Computed values

B6NP5 (space group P3m1) by r2SCAN meta-GGA => directionally averaged hole effective mass (harmonic mean) 0.336 mₑ
Zr3Se4TeS (space group Cm) by N12-SX => computed Eg (direct) 1.649 eV
PbSn2Si5 (space group Cm) by r2SCAN meta-GGA => average volume per atom 26 Å3/atom
SnTlYI6 (space group P312) by BLYP => conduction-band effective mass 1.27 mₑ
Cu3HfS4 (space group P-43m) by r2SCAN meta-GGA => average volume per atom 21 Å3/atom
In2Ag2MgSr (space group P-3m1) by PET-MAD-S 1.6 (machine-learned potential) => arithmetic mean of the Voigt and Reuss shear moduli 18.65 GPa, Young's modulus (Voigt–Reuss–Hill average) 49.41 GPa, elastic stiffness constant C11 96.78 GPa, elastic stiffness constant C12 50.70 GPa, elastic stiffness constant C13 23.24 GPa, elastic stiffness constant C33 59.07 GPa
GaIn2N3 (space group Pm) by WC (remark: doubtful: it includes the strain energy of another functional's geometry) => ΔHf -0.2 eV per atom
HgCu2SiSeTe3 (space group Cm), -3.6% uniaxial strain along [100] by HSE06 hybrid DFT => average volume per atom 26 Å3/atom
Ni5Ag (space group Pmmm), on the lattice of AgCu5 by DFT (PBEsol) => net spin moment 0.5 μB/atom
CuPd2Hf (space group I4/mmm) by HSE06 hybrid DFT => near-Fermi-level density of states (DOS, window half-width ≈ 0.2 eV) 0.314 states/eV per atom, average Fermi velocity 6.501 10⁵ m/s
Co3Ta (space group Fmmm) by r2SCAN meta-GGA => density 12.27 g/cc, ⟨dNN⟩ 2.550 Å, mean bond length at the Co site for 12-fold coordination 2.578 Å; vs observed: Co3Ta (α, Cu3Au type, Pm-3m): density = 12.25 g/cm³ (X-ray density, metastable phase, X-ray diffraction)
GaIn2Na3O6 (space group P-31m), -1% uniaxial strain along [0001] by r2SCAN meta-GGA => min. optical phonon freq. at Γ (imag. as negative) 90.76 cm⁻¹, ε∞ (isotropic average) 3.469, static refractive index n(0) averaged over directions 1.862, birefringence (ne − no) -0.200
ilmenite SnMgO3 by DFT (PBEsol) => bulk elastic modulus 152 GPa
ordered Ga0.75Al0.25P0.25As0.75 (space group R3m), at 2 GPa by r2SCAN meta-GGA => min. optical phonon freq. at Γ (imag. as negative) 53.29 cm⁻¹
3R-WS2 (space group R3m) by GFN1-xTB (tight binding) (remark: doubtful: it relaxed to a cell whose proportions differ from the given one's by over 8%) => average volume per atom 17 Å3/atom; vs observed: volume = 17.74 Å³/atom (diffraction)
MgB2SeS3 (space group Cm) by r2SCAN meta-GGA (remark: without LO-TO splitting) => highest-frequency Γ mode without LO–TO splitting 776 cm⁻¹
ZrSnNa2Se4 (space group P2/m) by OFR2 => average volume per atom 24 Å3/atom
BiLi4Cs2Sb (space group Pmm2) by HSE06 hybrid DFT (remark: doubtful: it includes the strain energy of another functional's geometry) => E_mix (ref. CsLi2Sb and CsLi2Bi, both Pmmn) 0.810 meV per atom
Ca2C4N4Se3S (space group P1) by HSE06 hybrid DFT => density 2.814 g/cc, ⟨dNN⟩ 1.529 Å, unit-cell edge length a 6.139 Å, b lattice parameter 6.157 Å, cell length c 7.908 Å, ⟨dNN⟩ for S 1.620 Å
Sr3Ag2Cu2P4 (space group P-3m1) by r2SCAN meta-GGA (remark: without LO-TO splitting) => highest-frequency Γ mode without LO–TO splitting 324 cm⁻¹
Sn2ZrS5Se (space group P3m1) by r2SCAN+D3(BJ) => min. optical phonon freq. at Γ (imag. as negative) 21.35 cm⁻¹
InRh2Fe (space group R-3m), +2% biaxial strain in the (0001) plane by DFT (PBEsol) (remark: not the ground state) => computed band gap 0.0 eV
Y3SbTe2 (space group P-3m1), on the lattice of In3SbTe2 by DFT (PBEsol) => bulk resistivity at room temperature 32 μΩ·cm
CrRh4 (space group I4/mmm) by r2SCAN meta-GGA => near-Fermi-level density of states (DOS, window half-width ≈ 0.2 eV) 1.139 states/eV per atom